Calculated properties

1. AlB2-type TaB2 in P6/mmm, +2.4% uniaxial strain along [11-20]: PET-MAD-S 1.6 (machine-learned potential) wavenumber of the lowest-lying optical phonon at the Brillouin zone centre (negative if imaginary) 396.0 1/cm
2. La₃VSb₅ in P6₃/mcm, no. 193: DFT (PBEsol) formation energy per atom -0.89 eV per atom
3. bismuth selenoiodide in P2₁/m, no. 11: DFT-LDA formation energy per atom -0.58 eV per atom [experiment: BiSeI (Pnma): formation enthalpy -103 kJ/mol (at 298 K, by electromotive force measurements)]
4. Sn₃SiS₄Se₄ in P2/m, no. 10, ε_biax = +1.5% in the (100) plane: rev-vdW-DF2 CBM effective mass 0.34 m_0
5. MnIrCoPb in F4̄3m, no. 216: PET-OMat-S (machine-learned potential) bulk modulus 143 GPa
6. C₄H₈N₂O₂Se in P1̄, no. 2, ε = +3% along [010], all other strain components zero: HSE06+D3 calculated band gap 3.47 eV
7. ScMnPd₆ in P4/mmm, no. 123: DFT (PBEsol) net magnetization 0.51 μB per atom
8. C₅H₄N₂O₃Se₂ in P1̄, no. 2: HSE06+D3(BJ) volume 11.7 Å^3/atom
9. BaSrAu2Sn in Imm2, Imm2 order with 47% unlike pairs: PET-MAD-S 1.6 (machine-learned potential) formation energy per atom -0.80 eV per atom
10. Mg₄Zn₃O₇ in R3̄m, no. 166, pressure: 2 GPa: DFT-LDA harmonic mean of the directional hole effective masses 1.158 m_0
11. RhSn₂ in I4/mcm, no. 140, ε_biax = -1% in the (110) plane: r2SCAN meta-GGA calculated band gap 0.00 eV [experiment: unstrained RhSn2 (C16, I4/mcm): band gap 0 eV (a metal, no gap)]
12. Mo2Si in P-31m: r2SCAN meta-GGA volume 17.6 Å^3/atom
13. MoPtGa in Cmmm: optB88-vdW density of states within about 0.2 eV of the Fermi energy 0.591 states/eV per atom
14. CaIrO3-type Ga2O3 in Cmcm, on the lattice of Mn2O3: DFT (PBEsol) calculated band gap 1.46 eV [experiment: unstrained Ga2O3 (C2/m): band gap 4.66 eV]
15. Mo₃Rh₄Co in Cmm2, no. 35: HSE06 hybrid DFT (remark: doubtful: it includes the strain energy of another functional's geometry) formation energy per atom 0.07 eV per atom
16. Ca2Ti2SnO8 in C2/m: LC-ωPBE volume 12.8 Å^3/atom